## Y$_{3}$Fe$_{5}$O$_{12}$ garnet
GGA-PBEsol results
lattice constant a: 12.244 Å
experiment: a = 12.37 Å (garnet)

## hexagonal P$_{4}$O$_{10}$ (space group R3c)
AM05 results
mean atomic volume: 20.2 Å³ per atom
experiment: volume = 14.48 Å³/atom (diffraction)

## Zn$_{2}$In$_{2}$S$_{5}$ (zinc indium sulfide) (space group R3m), on the r2SCAN+rVV10 structure
HSE results
theoretical minimum vertical gap between the valence and conduction bands: 0.86 eV
experiment: band gap = 2.7 eV (IIIa, 300 K, direct, E perpendicular to c, absorption)

## CaMg$_{2}$Bi$_{2}$ intermetallic (space group P-3m1)
PBE+D3 results
lattice constant a: 4.715 Å
lattice parameter c: 7.570 Å
experiment: a = 4.724, c = 7.651 Å (173 K, diffraction)

## L12 LuPd$_{3}$
AM05 results
mean atomic volume: 16.2 Å³ per atom
experiment: volume = 16.43 Å³/atom (diffraction)

## LaIn3 (space group Pm-3m)
BEEF-vdW results
E$_{f}$: -0.47 eV per atom
experiment: formation enthalpy = -209 kJ/mol, or -0.542 eV/atom (AuCu3 type, 298 K, calorimetry)

## ilmenite MgTiO$_{3}$
LAK results
K$_{0}$: 178 GPa
experiment: bulk modulus = 161 GPa (single crystal, high-pressure single-crystal X-ray diffraction)

## MoPt2-type VPt2 (space group Immm)
AM05 results
mean atomic volume: 14.1 Å³ per atom
experiment: volume = 14.39 Å³/atom (diffraction)

## cubic perovskite KMnF$_{3}$ (space group Pm-3m)
RPBE results
shear modulus of a randomly oriented polycrystal: 23.8 GPa
polycrystalline elastic modulus E: 61.7 GPa
Poisson's ratio (polycrystalline average): 0.297
elastic constant C$_{11}$: 83.4 GPa
elastic constant C$_{12}$: 34.3 GPa
elastic constant C$_{13}$: 34.3 GPa
experiment: shear modulus = 30.96 GPa (cubic perovskite, 298 K, Hill average of single-crystal elastic constants, ultrasonic pulse), Poisson's ratio = 0.294 (cubic perovskite, 298 K, Hill average of single-crystal elastic constants, ultrasonic pulse), C11 = 114.6 GPa (cubic, single crystal, Brillouin scattering), C12 = 40.5 GPa (cubic, single crystal, Brillouin scattering)

## HoNiSb (holmium nickel antimonide) (space group F-43m)
r²SCAN+rVV10, corrected for spin-orbit coupling results
remark: 4f levels left out
theoretical minimum vertical gap between the valence and conduction bands: 1.27 eV

## Cs$_{2}$AgBiCl$_{6}$ double perovskite (space group Fm-3m), on the r2SCAN+rVV10 structure
CAM-B3LYP results
theoretical electronic band gap: 5.44 eV
experiment: band gap = 2.77 eV (cubic double perovskite, powder, optical absorption)

## Na2Ga2GeS6 (space group Fdd2)
BLYP results
theoretical minimum vertical gap between the valence and conduction bands: 2.23 eV
experiment: band gap = 3.1 eV (orthorhombic)

## L12 ZrRh3 (space group Pm-3m)
r²SCAN results
longitudinal sound speed: 5.97 km s⁻¹
v$_{T}$: 3.31 km s⁻¹
Debye temperature θ$_{D}$: 441 K
experiment: Debye temperature = 436 K (calorimetric)

## trirutile ZnSb$_{2}$O$_{6}$
r²SCAN results
lattice constant a: 4.688 Å
lattice parameter c: 9.306 Å
experiment: a = 4.67, c = 9.26 Å (trirutile)

## cubic BaF$_{2}$, on the r2SCAN structure
GGA-PBEsol results
remark: on the structure from r²SCAN
high-frequency relative permittivity: 2.39
experiment: electronic permittivity = 2.15 (fluorite, 298 K)

## Mn$_{3}$O$_{4}$ (manganese oxide) (space group I4$_{1}$/amd)
revPBE results
mean atomic volume: 11.7 Å³ per atom
experiment: volume = 11.21 Å³/atom (diffraction)

## LaNi12B6 (space group Cmc21)
AM05 results
mean atomic volume: 10.0 Å³ per atom
experiment: volume = 10.37 Å³/atom (diffraction)

## Na$_{2}$ZnSn$_{2}$S$_{6}$ (sodium zinc tin sulfide) (space group Fdd2)
GGA-PBEsol results
mean atomic volume: 25.1 Å³ per atom
experiment: volume = 25.28 Å³/atom (293 K, diffraction)

## beta-tungsten oxide (W$_{10}$O$_{29}$)
B3LYP results
mean atomic volume: 14.0 Å³ per atom
experiment: volume = 13.67 Å³/atom (diffraction)

## Mg$_{2}$Pb intermetallic (space group Fm-3m)
vdW-DF-cx results
theoretical electronic band gap: 0.00 eV

## goslarite (ZnSO$_{4}$·7H$_{2}$O)
r²SCAN+rVV10 results
shear modulus of a randomly oriented polycrystal: 11.2 GPa
polycrystalline elastic modulus E: 29.7 GPa
Poisson's ratio (polycrystalline average): 0.332
elastic constant C$_{11}$: 41.3 GPa
elastic constant C$_{12}$: 25.1 GPa
elastic constant C$_{13}$: 24.5 GPa

## LaPO$_{4}$ (space group P2$_{1}$/c)
HSE results
lattice constant a: 6.497 Å
b: 7.103 Å
lattice parameter c: 8.273 Å
unit-cell angle β: 126.01 degrees
experiment: a = 6.839, b = 7.075, c = 6.508 Å (monazite, P21/n setting, powder XRD, on the paper's own axes)

## PbBiO2Cl (space group Cmcm)
r²SCAN+rVV10 results
mean atomic volume: 19.3 Å³ per atom
experiment: volume = 19.49 Å³/atom (diffraction)

## NaCl-type YbS
r²SCAN-L results
mean atomic volume: 21.5 Å³ per atom
experiment: volume = 22.87 Å³/atom (diffraction)

## CdI2-type SnSe$_{2}$
r²SCAN results
cohesive energy (E$_{c}$): 3.20 eV per atom
experiment: cohesive energy = 3.03 eV per atom (heats of formation)

## L21 Ru$_{2}$VGe
optB88-vdW results
lattice constant a: 6.025 Å

## C14 Laves phase HfMn$_{2}$
SCAN results
spin moment per Hf atom: 0.01 Bohr magnetons
spin moment per Mn atom: 2.88 Bohr magnetons

## B33 ZrNi
PET-OMATPES (a learned potential that was trained on r²SCAN), at its own relaxed structure and not DFT's results
E$_{f}$: -0.46 eV per atom
experiment: formation enthalpy = -101 kJ/mol (298 K, direct synthesis calorimetry)

## zircon-type LuPO$_{4}$ (space group I4$_{1}$/amd)
PBE0 results
E$_{f}$: -3.15 eV per atom
experiment: formation enthalpy = -1956 kJ/mol (powder, 298.15 K, oxide-melt solution calorimetry)

## rock-salt KCl (space group Fm-3m)
PET-MAD, harmonic, on a structure that the potential relaxed and DFT didn't results
remark: without LO-TO splitting
highest phonon wavenumber at q = 0 (without LO–TO splitting): 147 cm^-1
experiment: highest zone-centre phonon = 145.4 cm⁻¹

## B1 LiH, on the r2SCAN structure
r²SCAN with independent particles and r²SCAN's gap, at long wavelengths results
real part of the refractive index: 1.95
birefringence: 0.000
experiment: refractive index = 1.9 (prism indices at 436-589 nm extrapolated to infinite wavelength)

## Bi$_{2}$MoO$_{6}$ (bismuth molybdenum oxide) (space group P2$_{1}$/c)
B3LYP results
remark: it relaxed far from the starting structure
E$_{f}$: -1.69 eV per atom